silver monoxide in P4_2/mmc, oxygen-site nitrogen (NO), 6.25% N doping
functional: GGA-PBE
density of states within about 0.4 eV of the Fermi energy: 0.471 states/eV per atom

BrHOPb in Pnma, (100) facet, film thickness 7.3 Å
functional: LDA
surface energy: 0.5 J m⁻²

Si3N4, (0001) film, about 7 Å thick
functional: revPBE+D3(BJ)
VBM depth below vacuum: 5.5 eV

β-AlGaO3, gallium-site titanium (TiGa), 16.7% Ti doping
functional: GGA-PBEsol
total magnetic moment per cell: 0.957 Bohr magnetons
highest spin moment of any atom: 0.804 Bohr magnetons

lithium hydroxide in P4/nmm, 2D form, 1L
functional: HSE06@PBE
EA: 0.9 eV

Co2Ta in Fd-3m, cobalt-site iron (FeCo), 1 of 16 replaced
functional: SevenNet-l3i5 (machine-learned potential)
substitutional energy: 0.0 eV

ferrous selenide in P4/nmm, 2D form, 1L
functional: LDA
remark: doubtful
work function Φ: 4.6 eV
measured: FeSe (P4/nmm): work function 5.05 eV (on the (001) face, by laser photoemission, on a cleaved crystal)

ordered GeS0.5Se0.5, neutral germanium vacancy (VGe) (next to 2 S and 1 Se) in a sheet, 36-atom host supercell
functional: LDA
remark: doubtful
work function Φ: 4.9 eV

AlCHfTa in P-3m1
functional: LAK
density of states within about 0.4 eV of the Fermi energy: 0.291 states/eV per atom

rocksalt magnesium sulphide in Fm-3m, (001) facet, film thickness 5.2 Å
functional: HSE06@PBE
VBM depth below vacuum: 6.5 eV

BrPW in R3m
functional: PBE+D3(BJ)
wavenumber of the lowest-lying optical phonon at the Brillouin zone centre (negative if imaginary): 153.4 cm-1

MgMn6AlGa2As3 in P-6m2
functional: GGA-PBE
magnetization M: 1.0 Bohr magnetons per atom

3R-MoSSe in R3m, 2D form, N = 3 layers
functional: HSE06@PBE
remark: doubtful
VBM depth below vacuum: 6.0 eV

delta′-dititanium nitride
functional: r²SCAN
density of states within about 0.2 eV of the Fermi energy: 0.420 states/eV per atom

tantalum monocarbide in F-43m
functional: GGA-PBEsol
E_f: -0.1 eV atom⁻¹
measured: TaC (cubic, Fm-3m): formation enthalpy -143.1 kJ/mol (298 K)

GeN2OSi in Cm, (010) facet, film thickness 9.0 Å
functional: RPBE
EA: 4.4 eV

Al6VZr in P4/mmm, neutral antisite aluminum on the vanadium sublattice (Al_{V}), 32-atom host supercell
functional: GGA-PBEsol
average outward breathing displacement of the defect's nearest neighbours: 0.010 Å
displacement d_max of the most displaced host atom: 0.048 Å

N2NbZr in P-6m2, (11-20) facet, film thickness 7.7 Å
functional: r²SCAN+rVV10
work function Φ: 4.0 eV

Mg2SnSiO6 in R3, Cu substituting for Mg (site 1 of 2), 1 in 8
functional: GGA-PBEsol
length of lattice vector a: 5.041 Å
cell length c: 13.63 Å
average distance from the dopant site to its 6 nearest neighbors: 2.122 Å
lattice volume change on a per-atom basis: 0.003 %

2H-SiC in P63mc, (10-10) surface, 13.4 Å film, hydrogen-capped
functional: LDA
VBM depth below vacuum: 4.9 eV

Pd3Ti2 in Cmcm, (001) facet, film thickness 6.9 Å
functional: r²SCAN
work function Φ: 4.3 eV

C4NbTi3 in Pm-3m
functional: r²SCAN
average volume per atom: 10 Å^3/atom

boron nitride in P-6m2, neutral boron vacancy (VB) (site 1 of 2), 36-atom host supercell
functional: LDA
remark: doubtful: the moment doesn't fit the electron count, so bands are partly filled on this k-mesh
total magnetic moment per cell: 0.672 Bohr magnetons
highest spin moment of any atom: 0.105 Bohr magnetons

bismuth antimonide in R3m, (11-20) facet, film thickness 4.4 Å
functional: GGA-PBEsol
VBM depth below vacuum: 4.2 eV